First-principles data

Q: What does PBEsol give for ZrNi3GeSi3 (Pm)?
A: The ρ_calc is 6.336 g/cm3, the average nearest-neighbor distance is 2.339 Å, the cell length a is 5.003 Å, the length of lattice vector b is 3.497 Å, the lattice parameter c is 6.554 Å and the conventional-cell β is 104.2 °.

Q: What does PBEsol give for CuScOS (R3m)?
A: The ρ_calc is 4.517 g/cm3, the average nearest-neighbor distance is 2.124 Å, the cell length a is 3.665 Å, the lattice parameter c is 14.85 Å and the avg. NN distance at the Sc site (3 neighbors) is 2.118 Å.

Task: estimate the PBEsol result for CuAu-ordered GaAlN2.
Answer: ρ_calc 4.739 g/cm3, average nearest-neighbor distance 1.909 Å, cell length a 3.143 Å, lattice parameter c 4.425 Å and minimum nearest-neighbour distance for Ga 1.949 Å

Task: estimate the PBE result for Sn3SiSe8 (Pmmm).
Answer: ρ_calc 5.166 g/cm3, average nearest-neighbor distance 2.627 Å, cell length a 3.919 Å, length of lattice vector b 9.079 Å, lattice parameter c 9.179 Å and average distance from the Se site to its first coordination shell 2.734 Å

Task: estimate the PBE result for TaGeSi (I4mm).
Answer: ρ_calc 9.973 g/cm3, average nearest-neighbor distance 2.735 Å, cell length a 3.345 Å, lattice parameter c 8.381 Å and avg. NN distance at the Ta site (10 neighbors) 2.755 Å

Task: estimate the LDA result for RbCdF3 (Pm-3m) (remark: doubtful).
Answer: ρ_calc 5.237 g/cm3, average nearest-neighbor distance 2.341 Å, cell length a 4.324 Å and avg. NN distance at the Cd site (6 neighbors) 2.162 Å
As measured, RbCdF3 (Pm-3m) has a density of 4.971 g/cm³ (perovskite (cubic), 298 K, X-ray) and a = 4.398 Å.

Q: What does LDA give for Pd2NiSi6 (Immm)?
A: The ρ_calc is 5.520 g/cm3, the average nearest-neighbor distance is 2.365 Å, the cell length a is 3.919 Å, the length of lattice vector b is 5.723 Å, the lattice parameter c is 11.80 Å and the avg. NN distance at the Pd site (8 neighbors) is 2.475 Å.

Task: estimate the PBEsol result for ZnInGe (F-43m).
Answer: ρ_calc 6.406 g/cm3, average nearest-neighbor distance 2.771 Å, cell length a 6.400 Å and avg. NN distance at the Zn site (4 neighbors) 2.771 Å

Q: What does PBEsol give for Sn2Sb2Te5 (P-1) (P-1 order with 39% unlike pairs)?
A: The ρ_calc is 6.373 g/cm3, the average nearest-neighbor distance is 2.985 Å, the cell length a is 7.534 Å, the length of lattice vector b is 7.538 Å and the lattice parameter c is 11.51 Å.

Task: estimate the PBEsol result for CdHgSe2 (P-4m2).
Answer: ρ_calc 6.827 g/cm3, average nearest-neighbor distance 2.645 Å, cell length a 4.333 Å, lattice parameter c 6.103 Å and minimum nearest-neighbour distance for Hg 2.660 Å

Task: estimate the PBEsol result for Pd2PtNi5 (Cmmm).
Answer: ρ_calc 11.98 g/cm3, average nearest-neighbor distance 2.539 Å, cell length a 7.164 Å, length of lattice vector b 7.367 Å, lattice parameter c 3.685 Å and avg. NN distance at the Pd site (12 neighbors) 2.582 Å

Task: estimate the PBEsol result for CoPtCu2 (P4mm).
Answer: ρ_calc 13.01 g/cm3, average nearest-neighbor distance 2.507 Å, cell length a 2.662 Å, lattice parameter c 6.865 Å and avg. NN distance at the Pt site (12 neighbors) 2.626 Å

Task: estimate the PBEsol result for AlNO4 (P21).
Answer: ρ_calc 2.618 g/cm3, average nearest-neighbor distance 1.431 Å, cell length a 4.442 Å, length of lattice vector b 7.626 Å, lattice parameter c 4.503 Å and conventional-cell β 119.2 °

Task: estimate the PBE result for hexagonal diamond Sn (P63/mmc).
Answer: ρ_calc 5.368 g/cm3, average nearest-neighbor distance 2.875 Å, cell length a 4.691 Å, lattice parameter c 7.708 Å and avg. NN distance at the Sn site (4 neighbors) 2.879 Å
As measured, Sn (white, I41/amd) has a density of 7.304 g/cm³ (293.15 K).

Task: estimate the PBE result for CdCuW2O8 (P2).
Answer: ρ_calc 7.529 g/cm3, average nearest-neighbor distance 1.900 Å, cell length a 4.894 Å, length of lattice vector b 6.036 Å, lattice parameter c 5.018 Å and conventional-cell β 92.44 °

Q: What does PBEsol give for InAl2Sb3 (Cm)?
A: The ρ_calc is 4.776 g/cm3, the average nearest-neighbor distance is 2.691 Å, the cell length a is 16.47 Å, the length of lattice vector b is 4.432 Å, the lattice parameter c is 10.58 Å and the conventional-cell β is 105.9 °.

Q: What does PBE+D3(BJ) give for NbPBr (P-6m2)?
A: The ρ_calc is 5.882 g/cm3, the average nearest-neighbor distance is 2.575 Å, the cell length a is 3.322 Å, the lattice parameter c is 12.04 Å and the avg. NN distance at the Br site (3 neighbors) is 2.650 Å.

Task: estimate the PBE result for Lu3GaO6 (R3).
Answer: ρ_calc 9.061 g/cm3, average nearest-neighbor distance 2.093 Å, cell length a 5.494 Å, lattice parameter c 14.53 Å and avg. NN distance at the Lu site (6 neighbors) 2.231 Å

Task: estimate the PBE result for PbAl2ZrO6 (Imm2).
Answer: ρ_calc 6.857 g/cm3, average nearest-neighbor distance 1.985 Å, cell length a 5.434 Å, length of lattice vector b 7.534 Å, lattice parameter c 5.305 Å and avg. NN distance at the Zr site (5 neighbors) 2.139 Å

Q: What does PBEsol give for Ga2InAsSb2 (I-4m2)?
A: The ρ_calc is 6.944 g/cm3, the average nearest-neighbor distance is 2.850 Å, the cell length a is 5.501 Å, the lattice parameter c is 9.050 Å and the avg. NN distance at the In site (6 neighbors) is 2.903 Å.

Q: What does PBEsol give for Co2Pt5RuSi8 (Cm)?
A: The ρ_calc is 10.66 g/cm3, the average nearest-neighbor distance is 2.336 Å, the cell length a is 11.97 Å, the length of lattice vector b is 6.871 Å, the lattice parameter c is 5.373 Å and the conventional-cell β is 90.14 °.

Task: estimate the PBEsol result for MnTe (P63/mmc) (-1% uniaxial strain along [11-20]) (remark: not the ground state).
Answer: ρ_calc 7.304 g/cm3 and mean transverse strain ε_trans 0.271 %
In experiments on unstrained MnTe (hexagonal, P63/mmc), the density is 6 g/cm³ (298 K).

Q: What does PBEsol give for ScNbN2Br2 (P-6m2)?
A: The ρ_calc is 5.053 g/cm3, the average nearest-neighbor distance is 2.191 Å, the cell length a is 3.417 Å, the lattice parameter c is 10.58 Å and the avg. NN distance at the Br site (3 neighbors) is 2.657 Å.

Q: What does PBEsol give for ZnGa2Se4 (Fmm2)?
A: The ρ_calc is 5.260 g/cm3 and the average nearest-neighbor distance is 2.440 Å.
Experiment gives ZnGa2Se4 (defect chalcopyrite, I-4) a density of 5.21 g/cm³ (structure uncertain).